Calculated properties

Crystal  Space group  Case  lab value  Functional  Remark  Average volume per atom [Å^3/atom]
Cd3ZnSe4  Cm  +2% biaxial strain in the (010) plane  -  Stillinger-Weber (force field)  -  27.1
laurionite (HPbOCl)  -  -  volume 17.33 Å³/atom (diffraction)  rev-vdW-DF2  -  17.4
KLaNbRuO₆  F4̄3m  +1.5% uniaxial deformation along [111]  -  GGA-PBEsol  -  12.3
tetragonal PtS  -  +2% (001) biaxial strain  unstrained PtS (P42/mmc): volume 18.36 Å³/atom (diffraction)  GFN1-xTB (tight binding)  doubtful: it relaxed to a cell whose proportions differ from the given one's by over 8%  19.0
CuRu₃  R3̄m  -  -  GGA-PBEsol  -  13.1
NbZr₂CN₂  P3m1  -  -  optB88-vdW  -  12.1
γ-InSe  R3m  +1% uniaxial deformation along [0001]  -  optB88-vdW  -  31.1
MoRuSe₂Te₂  P2/m  at a pressure of 4 GPa  -  LDA  -  20.5
Ruddlesden–Popper K₂La₂Ti₃O₁₀  -  +1.6% (110) biaxial strain  -  GGA-PBE  -  13.8
Ga₃AsSb₂  I4̄m2  -1.5% (001) biaxial strain  -  LAK  -  27.8
IrCuAl₆  P6̄m2  at a pressure of 10 GPa  -  revPBE  -  14.7
InGa₃N₃Sb  P3m1  -1% (0001) biaxial strain  -  rev-vdW-DF2  -  15.7
ordered NaGa₀.₅Al₀.₅O₂  C2/m  -  -  RPBE  -  10.6
Pd₂NiPtGe₄  Pm  -  -  SevenNet-l3i5 (machine-learned potential)  -  16.0
LuScO₃  P3m1  -  -  GGA-PBE  -  12.0
CaBe₂As₂  P3̄m1  -  -  GGA-PBE  -  17.9